DFT results

Crystal & Symmetry & Case & lab value & Theory & Remark & Cell volume per atom [Å³/atom] \\
\hline
SrNiF6 & R-3m & - & volume = 12.02 Å³/atom (diffraction) & DFT-r2SCAN & - & 12.1 \\
Cu2BeSnS4 & I-42m & - & - & DFT-r2SCAN & - & 18.3 \\
Cu2Zn0.75Fe0.25SiS4 & Pmn21 & disordered solid solution & - & DFT-r2SCAN & - & 17.9 \\
Ca4PdO6 & R-3c & - & - & DFT-r2SCAN & - & 12.6 \\
BaAgP0.5Bi0.5 & P63/mmc & disordered solid solution & - & r2SCAN+rVV10 & - & 29.2 \\
MgMnSb2S4Br2 & C2/m & - & - & r2SCAN+rVV10 & - & 23.0 \\
Sc0.875Y0.125VO4 & I41/amd & random alloy & - & DFT-r2SCAN & - & 11.9 \\
HfHTeCl & R3m & - & - & r2SCAN+rVV10 & - & 19.7 \\
YTi0.25Cr0.75O3 & Pnma & random alloy & - & r2SCAN+U & - & 11.1 \\
LaAl0.625Cu0.375O3 & R-3c & disordered solid solution & - & DFT-r2SCAN & - & 11.2 \\
Pt2SbTe2 & P63/mmc & - & - & r2SCAN+rVV10 & - & 23.2 \\
D024 HfPd3 & - & - & volume = 15.57 Å³/atom (diffraction) & DFT-r2SCAN & - & 15.8 \\
Fe0.25Au0.75 & Im-3m & disordered solid solution & - & DFT-r2SCAN & The cell didn't keep the structure that is given, since it was strained by 20%, so its values are those of a distorted form & 16.5 \\
MgNi4O8 & R-3m & - & - & r2SCAN+U & - & 10.4 \\
BiInSe3 & Pnma & - & - & r2SCAN+rVV10 & - & 27.4 \\
LaTi0.875Ga0.125O3 & Pnma & random alloy & - & r2SCAN+U & - & 12.5 \\
InAl3As4 & P-43m & - & - & DFT-r2SCAN & - & 24.1 \\
As0.733Bi1.267Te3 & R-3m & disordered solid solution & - & r2SCAN+rVV10 & - & 33.1 \\
ScNb0.25Ta0.75O4 & P2/c & random alloy & - & DFT-r2SCAN & - & 11.6 \\
Zr0.5La0.5Ge & Pnma & random alloy & - & DFT-r2SCAN & - & 22.9 \\
IrCl6F2 & P21/c & - & - & r2SCAN+rVV10 & - & 21.6 \\
santite (KB5O6(OH)4·2H2O) & - & - & - & r2SCAN+rVV10 & - & 10.3 \\
Ni0.767Nb0.233B & Cmcm & disordered solid solution & - & DFT-r2SCAN & The cell didn't keep the structure that is given, since its atoms moved up to 1.1 Å from their sites, so its values are those of a distorted form & 8.9 \\
Na3Tm2InSe6 & C2/m & - & - & r2SCAN+rVV10 & - & 24.2 \\
Pt3In0.25Zr0.75 & Pm-3m & random alloy & - & DFT-r2SCAN & - & 16.2 \\
Hf3GeO8 & I-42m & - & - & DFT-r2SCAN & - & 10.8 \\
weberite-type La3TaO7 & Cmcm & - & - & DFT-r2SCAN & - & 15.0 \\
Mn(C4H4N2)2(SeCN)2 & C2/m & - & volume = 13.11 Å³/atom (293 K, diffraction) & r2SCAN+rVV10 & - & 12.4 \\
delta-Ni2Al3 & P-3m1 & - & - & DFT-r2SCAN & - & 13.5 \\
Sc0.267Pb0.733Se & Fm-3m & disordered solid solution & - & r2SCAN+rVV10 & The cell didn't keep the structure that is given, since its atoms moved up to 1.1 Å from their sites and it was strained by 9%, so its values are those of a distorted form & 27.9 \\
Yb2Cr2C3 & C2/m & - & - & DFT-r2SCAN & - & 13.3 \\
Pb2HCl5 & Cmcm & - & - & r2SCAN+rVV10 & - & 32.0 \\